DFT results

According to vdW-DF-cx, a Cl_S center in AgGaOS in No. 25 (25% Cl doping) has a density of states within about 0.4 eV of the Fermi level of 0.141 states/eV per atom.
At the PBE+SOC level, ZrN in I4/mmm (under -3% of biaxial strain in the (001) plane) shows a density of states within about 0.4 eV of the Fermi level of 0.313 states/eV per atom.
According to AM05, YLuZn17 in R3m has a density of states within about 0.4 eV of the Fermi level of 0.221 states/eV per atom and an energy of mixing from Y2Zn17 and Lu2Zn17 in the R-3m structure of 0.392 meV/atom.
At the PBE level, a v_Nb[0] center in ZrNbO4 in No. 115 (supercell of 24 atoms) shows a density of states within about 0.4 eV of the Fermi level of 0.251 states/eV per atom.
At the PBE level, a v_O[0] center (4-fold site) in CaCu2O3 in No. 59 (supercell of 24 atoms) shows a density of states within about 0.4 eV of the Fermi level of 0.330 states/eV per atom.
According to PBE, ZrNb3C4 in No. 166 has a density of states within about 0.4 eV of the Fermi level of 0.342 states/eV per atom.
According to PBEsol, a neutral Si-on-Ti antisite in Ti2SiGe in C2/m (28-atom cell) has a density of states within about 0.4 eV of the Fermi level of 0.598 states/eV per atom.
According to LDA, TiMoS2Se2 in P3m1 has a density of states within about 0.4 eV of the Fermi level of 0.306 states/eV per atom.
At the WC level, 2H-silver shows a density of states within about 0.4 eV of the Fermi level of 0.292 states/eV per atom.
Experimentally, PtTe2 (P-3m1) has a plasma energy of 3.43 eV (in the basal plane, 10 K, Drude-Lorentz fit to infrared conductivity). At the PBE+D3(BJ) level, platinum ditelluride (PtTe2) in No. 12 shows a density of states within about 0.4 eV of the Fermi level of 0.385 states/eV per atom, a Drude plasma energy (mean over directions) of 4.957 eV and a resistivity times mean free path, ρλ (mean over directions) of 15.35 10⁻¹⁶ Ω m².
According to r2SCAN, Zr2InC MAX phase has a density of states within about 0.4 eV of the Fermi level of 0.298 states/eV per atom.
According to SCAN, ordered Zr0.4Ti0.6N in No. 166 has a density of states within about 0.4 eV of the Fermi level of 0.371 states/eV per atom.